## Mg₄TeSe₃ (R-3m)
HSE results
computed least direct gap: 2.10 eV
computed band gap with spin-orbit coupling: 0.83 eV

## CdZn₄S₅ (Cmc2₁)
r²SCAN results
computed least direct gap: 2.45 eV
measured: CdZn4S5 (alloy, F-43m): band gap = 3.25 eV (film, 190 nm, optical absorption)

## BaGa₂I₆ (R3)
HSE results
computed least direct gap: 3.55 eV

## Ca₅Sn₂As₆ (Pbam)
HSE results
computed least direct gap: 0.90 eV

## YAlN2 (Pna21)
HSE results
computed least direct gap: 3.59 eV

## bismuth copper oxyselenide (BiCuOSe) (P4/nmm)
HSE results
computed least direct gap: 1.23 eV

## pyrochlore Hg₂Nb₂O₇
HSE results
computed least direct gap: 2.69 eV

## winstanleyite (titanium tellurite), spin-paired calculation
HSE results
computed least direct gap: 4.19 eV
density: 5.39 g/cm³
measured: TiTe3O8 (winstanleyite, Ia-3): density = 5.57 g/cm³ (measured specific gravity)

## BaC₂O₂N₄·3H₂O (P2₁/c)
HSE results
computed least direct gap: 5.92 eV

## In₂GeS (I-42d)
HSE results
computed least direct gap: 0.62 eV

## Ca2NF (R-3m)
HSE results
computed least direct gap: 3.10 eV

## potassium metavanadate (KVO₃) (Pbcm)
HSE results
computed least direct gap: 4.62 eV
measured: band gap = 3.1 eV (powder, 295 K, diffuse reflectance)

## Ca₂InAsN₄ (Pmn2₁)
HSE results
computed least direct gap: 2.19 eV
computed band gap with spin-orbit coupling: 2.19 eV
density: 4.44 g/cm³
energy above competing phases: 136 meV/atom

## SrLaAgS₃ (Pnma)
HSE results
computed least direct gap: 3.10 eV
computed band gap with spin-orbit coupling: 3.09 eV

## Cu₂MgSnTe₄ (I-42m)
HSE results
computed least direct gap: 0.93 eV

## CsNaS (P4/nmm)
HSE results
computed least direct gap: 3.60 eV
computed band gap with spin-orbit coupling: 3.45 eV